crystal & symmetry & system & functional & remark & result & experiment \\
\hline
GeC & P3m1 & Ga substituting for Ge (site 5 of 5), 1 in 15 & DFT-PBEsol & - & calculated widest gap near the Fermi level 1.661 eV; calculated gap between filled and empty levels 0.000 eV & - \\
PtCu3 & Pm-3m & Mg substituting for Pt, 1 in 8 & hybrid DFT (HSE06) & - & density of states within about 0.4 eV of the Fermi level 0.200 states/eV per atom & - \\
monoclinic Ba₄In₂O & P2₁/m & V_O[0], 28-atom supercell & DFT-PBEsol & - & density of states within about 0.4 eV of the Fermi level 0.876 states/eV per atom & - \\
HfCuSn & I4/mmm & Sb substituting for Sn, 1 in 10 & MACE-MPA-0 (machine-learned potential) & - & substitution energy -0.22 eV & - \\
hexagonal IrCo₃ (112̄0) & P6̄m2 & 6.4 Å thick layer & DFT-PBEsol & - & density of states within about 0.2 eV of the Fermi level 1.309 states/eV per atom; spin polarisation near the Fermi level -42.95 %; largest spin moment on one atom 1.928 μB & - \\
HfIr2Zn & Fm-3m & Al substituting for Zn, 1 in 8 & DFT (r2SCAN) & - & lattice constant a 6.272 Å; mean distance from the doped site to its 8 nearest neighbours 2.686 Å; change in volume per atom 0.102 % & - \\
BaMo2F8 & Immm & - & DFT-PBEsol & not the ground state & shear modulus (Hill average) 22.98 GPa; Young's modulus (Hill average) 59.92 GPa; largest spin moment on one atom 1.851 μB; Poisson's ratio (Hill average) 0.304; longitudinal speed of sound in a polycrystal 4.040 km/s; transverse speed of sound in a polycrystal 2.145 km/s & - \\
cubic Pd₃In & Pm3̄m & Nb_In, 1 of 8 replaced & v2-sregTM & - & density of states within about 0.4 eV of the Fermi level 0.615 states/eV per atom & - \\
monoclinic AgGaSeS & Pc & - & PBEsol+D3 & - & calculated band gap 0.75 eV & AgGaSeS (alloy, I-42d): band gap 2.33 eV (nanostructure, UV-vis absorption edge extrapolation) \\
TiSi2-type RuAl₂ (001) & - & 4.4 Å thick layer & PET-OMat-S+D3(BJ) (machine-learned potential) & - & surface energy 2.27 J/m2 & - \\
YPd5Al2 & I4/mmm & (100) surface, 10.2 Å film & BEEF-vdW & doubtful: it includes the strain energy of another functional's geometry & surface energy 1.49 J/m2 & - \\
MnPt2Se6 & C2/m & sheet, 2 layers & rVV10 & - & largest spin moment on one atom 3.033 μB & - \\
MgYAl4 & - & (100) film, about 9 Å thick ({11-20} on the underlying hexagonal axes) & hybrid DFT (HSE06) & - & density of states within about 0.2 eV of the Fermi level 0.384 states/eV per atom & - \\
tetragonal YScGa (100) & P4/nmm & 8.5 Å thick layer & hybrid DFT (HSE06) & - & density of states within about 0.2 eV of the Fermi level 0.784 states/eV per atom & - \\
hexagonal Zr₂BTe & P6₃/mmc & V_Te[0], 32-atom supercell & HSE12s & - & density of states within about 0.4 eV of the Fermi level 0.432 states/eV per atom & - \\
trigonal CsCu₃S₂ & P3̄m1 & As_S, 1 of 12 replaced & r²SCAN+D3(BJ) & - & substitution energy 2.43 eV & - \\